Simulation summary

Within PET-OMat-S (machine-learned potential), HfTiMo<sub>2</sub>Si<sub>4</sub> (C2/m, No. 12) is found to have a compression modulus of 158 GPa.

Within r2SCAN+D3(BJ), HfPtS<sub>4</sub> (C2/m, No. 12) is found to have a compression modulus of 37 GPa.

Fe<sub>2</sub>PtPd (Pmmm, No. 47) was studied in EAM (force field), where its compression modulus equals 187 GPa.

Within PET-OMat-S (machine-learned potential), Ta<sub>4</sub>WC<sub>5</sub> (Immm, No. 71) is found to have a compression modulus of 334 GPa.

Nb<sub>4</sub>C<sub>4</sub>N (Cm, No. 8) was studied in PET-OMat-S (machine-learned potential), where its compression modulus equals 226 GPa.

Within SevenNet-l3i5 (machine-learned potential), AgAlSb<sub>4</sub>O<sub>12</sub> (P2/m, No. 10) is found to have a compression modulus of 125 GPa.

Within PET-OMat-S (machine-learned potential), In3GaSb4 (Cm) is found to have a compression modulus of 37 GPa.

In experiments on ZnO (Fm-3m), the bulk modulus is 191 GPa (powder, 300 K, X-ray P-V-T Birch-Murnaghan fit). rock-salt ZnO (Fm-3m) was studied in PBEsol, where its compression modulus equals 187 GPa.

Within MACE-MPA-0 (machine-learned potential), CrGaO<sub>3</sub> (R3c, No. 161) is found to have a compression modulus of 205 GPa.

Within SevenNet-0 (machine-learned potential), Mg4Zn3O7 (R3m) is found to have a compression modulus of 154 GPa.

W2Ag (Fmmm) was studied in EAM (force field), where its compression modulus equals 203 GPa.

Ta<sub>5</sub>NbC<sub>6</sub> (Pmmm, No. 47) was studied in PET-OMAD-S (machine-learned potential), where its compression modulus equals 302 GPa.

Within PET-OMAD-S (machine-learned potential), In<sub>5</sub>Ga<sub>2</sub>AlP<sub>8</sub> (Pm, No. 6) is found to have a compression modulus of 69 GPa.

Within PET-MAD-S 1.6+D3(BJ) (machine-learned potential), AlGa<sub>2</sub>B<sub>3</sub>P<sub>6</sub> (Cm, No. 8) is found to have a compression modulus of 109 GPa.

B<sub>3</sub>PN<sub>2</sub> (Cmc2<sub>1</sub>, No. 36) was studied in MACE-MPA-0 (machine-learned potential), where its compression modulus equals 199 GPa.

Within r²SCAN, Li<sub>4</sub>Br<sub>3</sub>Cl (Pm-3m, No. 221) is found to have a compression modulus of 30 GPa.